Simulation summary

Cu5O2(AsO4)2 (P-1, #2) by r2SCAN+U => calculated E_g^dir 1.77 eV
CdZnTe2 (I-42d) by HSE06 => calculated E_g^dir 1.88 eV
Cs3Nb2Cl9 (P63/mmc) by HSE06 => calculated E_g^dir 1.32 eV
Bi4ZnO9 (P2/c, #13) by HSE06 => calculated E_g^dir 2.38 eV
ilmenite-type CuVO3 (R-3) by HSE06 => calculated E_g^dir 1.84 eV, mass per unit volume 5.29 g/cc, energy relative to the most stable decomposition products 123 meV per atom
Ag2TiTe3 (C2/m) by HSE06 => calculated E_g^dir 0.90 eV, calculated band-gap energy (incl. SOC) 0.63 eV
PbSnTe2 (R-3m, #166) by HSE06 => calculated E_g^dir 0.72 eV
Ag2InAlO4 (P-3m1) by HSE06 => calculated E_g^dir 3.01 eV
Tm2MoO6 (C2/c) by HSE06 (remark: 4f levels left out) => calculated E_g^dir 3.54 eV
CaAg2S2 (P-3m1, #164) by HSE06 => calculated E_g^dir 1.86 eV
Cu2SiTe3 (Cc, #9) by HSE06 => calculated E_g^dir 1.00 eV, calculated band-gap energy (incl. SOC) 0.67 eV
Ga8SiO14 (Pmc21) by HSE06 => calculated E_g^dir 4.06 eV, calculated band-gap energy (incl. SOC) 4.06 eV
MgZnS2 (Pna21) by HSEsol => calculated E_g^dir 3.94 eV, mass per unit volume 3.07 g/cc, energy relative to the most stable decomposition products 36 meV per atom
La4Al2O9 (P21/c) by HSE06 => calculated E_g^dir 5.77 eV, calculated band-gap energy (incl. SOC) 5.74 eV, mass per unit volume 5.30 g/cc, energy relative to the most stable decomposition products -7 meV per atom
ordered CdSe0.5S0.5 (P3m1, #156) by HSE06 => calculated E_g^dir 1.70 eV
Cd2ZnSe3 (Imm2) by HSE06 => calculated E_g^dir 1.71 eV [lab value: Cd2ZnSe3 (alloy, P63mc): band gap = 1.99 eV (295 K, photoluminescence)]
YMoB4 (Pbam, #55) by HSE06 => calculated E_g^dir 0.63 eV, mass per unit volume 6.04 g/cc, energy relative to the most stable decomposition products -52 meV per atom [lab value: band gap = 0.28 eV (resistivity vs temperature)]
Nd3NTe3 (Pnma, #62) by HSE06 (remark: 4f levels left out) => calculated E_g^dir 1.15 eV, calculated band-gap energy (incl. SOC) 0.99 eV
ZrGeO4 (I41/a, #88) by HSE06 => calculated E_g^dir 5.96 eV
zircon-type PrVO4 by HSE06 (remark: 4f levels left out) => calculated E_g^dir 4.53 eV [lab value: band gap = 3.06 eV (optical absorption)]
GeSbTe3 (P-31m, #162), no spin by r2SCAN+D4 => calculated E_g^dir 0.36 eV
ordered Cd0.25Zn0.75O (P-43m, #215) by HSE06 => calculated E_g^dir 1.92 eV [lab value: Cd0.25Zn0.75O (alloy, P63mc): band gap = 2.46 eV (film, near-band-edge luminescence)]
NaV3O7 (Pmmn) by HSE06 => calculated E_g^dir 2.56 eV, mass per unit volume 3.30 g/cc, energy relative to the most stable decomposition products 10 meV per atom
Ag3Pb2Cl7 (Cmc21) by HSE06 => calculated E_g^dir 3.68 eV
NaTaN2 (Cm, #8) by HSE06 => calculated E_g^dir 3.01 eV, calculated band-gap energy (incl. SOC) 2.33 eV, mass per unit volume 8.10 g/cc, energy relative to the most stable decomposition products -160 meV per atom
CdZn2Se3 (Cc, #9) by HSE06 => calculated E_g^dir 2.07 eV
Rb2TeO4 (P21/c, #14) by HSE06 => calculated E_g^dir 4.03 eV
LiTaSe3 (C2, #5) by r2SCAN+rVV10 => calculated E_g^dir 0.71 eV
CdGa4As4S (R3m, #160) by r2SCAN+rVV10 => calculated E_g^dir 0.93 eV
Bi7Ta3O18 (P1, #1) by HSE06 => calculated E_g^dir 3.85 eV, calculated band-gap energy (incl. SOC) 3.28 eV
LaSeF (P63/mmc, #194) by HSE06 => calculated E_g^dir 2.63 eV [lab value: band gap = 2.81 eV (powder, diffuse reflectance)]
La2MgNiO6 (R-3) by r2SCAN+U => calculated E_g^dir 1.80 eV